Computed values

| compound | symmetry | case | method | remark | result | observed |
|---|---|---|---|---|---|---|
| Rb4LiCuAl2P4 | Pmm2 | - | r²SCAN+rVV10 | - | magnetic moment 0.00 Bohr magnetons per atom | - |
| hexagonal V$_3$Mo$_2$B$_{12}$ | P6/mmm | (0001) slab | DFT-r2SCAN | - | work function φ 6.09 eV | - |
| YTh2N2 | P-3m1 | (01-12) surface | DFT-r2SCAN | - | E$_{surf}$ 0.95 J m⁻² | - |
| tetragonal AlSF | P4$_2$/mmc | (100) slab | DFT-r2SCAN | - | E$_{surf}$ 0.80 J m⁻² | - |
| rhombohedral CoAl$_7$O$_{12}$ | R$\bar{3}$ | - | DFT-r2SCAN | - | magnetic moment 0.00 Bohr magnetons per atom | - |
| tetragonal GeS$_2$ | P4$_2$/nmc | - | rev-vdW-DF2 | - | V/N 22.3 Å³/atom | GeS2 (I-42d): volume 22.88 Å³/atom (diffraction) |
| La7Nb16N32 | Pm | - | DFT-r2SCAN | - | theoretical density 6.88 g cm⁻³; decomposition energy ΔE$_d$ (compound minus competing phases) 43 meV/atom; cohesive energy 6.43 eV per atom; electronic DOS g(E$_F$) 0.22 per eV per atom | - |
| triclinic In$_{14}$CrGe$_6$S$_{28}$ | P$\bar{1}$ | - | r²SCANh | the magnetic order is undecided | largest atomic magnetic moment 3.51 μB; μ$_{0M}$ 0.04 T | - |
| trigonal Zn$_7$BeTeSe$_7$ | P3m1 | - | the study of doping limits (r²SCAN, against HSE06's band edges) | - | lowest Fermi level attainable by p-type doping, referenced to the VBM -1.01 eV; n-type doping limit below the CBM 0.37 eV | - |
| trigonal MnNi$_2$Pt$_3$ | P$\bar{3}$m1 | (20$\bar{2}$1) slab | DFT-r2SCAN | - | work function φ 4.97 eV | - |
| BaPaTaO6 | P312 | - | DD-r²SCANH with spin-orbit coupling | - | calculated band gap 6.20 eV | - |
| Co3IrSi2P2 | P21 | - | DFT-r2SCAN | - | bulk modulus 213 GPa | - |
| tetragonal La$_2$MgSi$_2$ | P4/mbm | compare: mixture | PBEsol against the same mixture relaxed again | - | PBEsol energy relative to the mixture of competing phases -49 meV/atom | - |
| tetragonal Ni$_5$Ir$_{10}$Au$_3$ | P4/mmm | - | DFT-r2SCAN | the magnetic order is undecided | largest atomic magnetic moment 0.66 μB; μ$_{0M}$ 0.00 T; Fermi-level spin polarization magnitude 0.00 %; FM stabilisation energy against the most favourable competing order -2 meV per magnetic atom | - |
| rhombohedral Tl$_3$Y$_3$WO$_{12}$ | R3 | neutral V$_\text{O}$ center, oxygen-rich environment | DFT-r2SCAN | - | energy of formation 2.38 eV | - |
| orthorhombic Ba$_7$Cu$_2$Bi | Cmc2$_1$ | - | r²SCAN+rVV10 | - | V/N 44.6 Å³/atom | - |
| monoclinic Ti$_{10}$O$_{13}$ | C2/m | - | DFT-r2SCAN | - | ΔE$_f$ -3.00 eV per atom | - |
| triclinic LiCa$_2$Mg$_{12}$Ni$_4$AlO$_{20}$ | P$\bar{1}$ | - | r²SCAN+U+rVV10 | - | magnetic moment 0.00 Bohr magnetons per atom | - |
| Sr4MgSiTe2Se | P4/nmm, tetragonal | - | r²SCAN+rVV10 | - | bulk modulus 39 GPa | - |
| Ti2TaBi | P4/nmm | - | r²SCAN+rVV10 | - | theoretical density 9.70 g cm⁻³; cohesive energy 5.22 eV per atom; electronic DOS g(E$_F$) 0.951 per eV per atom | - |
| orthorhombic PrErO$_3$ | Pnma | - | DFT-r2SCAN | - | V/N 14.7 Å³/atom | - |
| hexagonal AcNi$_5$ | P6/mmm | - | DFT-r2SCAN | - | shear elastic modulus 55 GPa; Young's modulus 144 GPa | - |
| Cs2CrO4 | C2/m | - | r²SCAN+U | - | bulk modulus 23 GPa | - |
| cubic VMnCo$_2$ | Fm$\bar{3}$m | (100) slab | DFT-r2SCAN | - | E$_{surf}$ 2.82 J m⁻² | - |
| CsY2CuTa4O14 | P21/c | - | DFT-HSE06 | - | calculated E$_g$^dir 2.64 eV; calculated SOC-corrected band gap 2.60 eV; theoretical density 6.65 g cm⁻³; decomposition energy ΔE$_d$ (compound minus competing phases) 54 meV/atom | - |
| LiAl2O2N | Pnnm | - | r²SCAN+rVV10 | - | theoretical density 2.93 g cm⁻³; decomposition energy ΔE$_d$ (compound minus competing phases) 33 meV/atom; cohesive energy 5.80 eV per atom | - |
| monoclinic Nb$_{31}$CrGe$_{15}$B | Cm | - | DFT-PBEsol | - | calculated band gap 0.00 eV | - |
| orthorhombic Na$_2$MoO$_4$ | Pnma | (112) slab | DFT-r2SCAN | - | E$_{surf}$ 0.43 J m⁻² | - |
| hexagonal InTaSe$_2$ | P$\bar{6}$m2 | - | r²SCAN+rVV10 | - | ΔE$_f$ -0.75 eV per atom | - |
| tetragonal NaCa$_{14}$B$_5$N$_{15}$ | P4/m | neutral V$_\text{N}$ center, nitrogen-rich environment | DFT-r2SCAN | - | energy of formation -1.08 eV | - |
| monoclinic Ba$_2$O(O$_2$) | C2/m | - | r²SCAN+rVV10 | - | theoretical density 5.87 g cm⁻³; decomposition energy ΔE$_d$ (compound minus competing phases) 10 meV/atom; cohesive energy 5.02 eV per atom | - |
| Ni5Ge3 | C2/c | - | DFT-r2SCAN | - | calculated band gap 0.00 eV | - |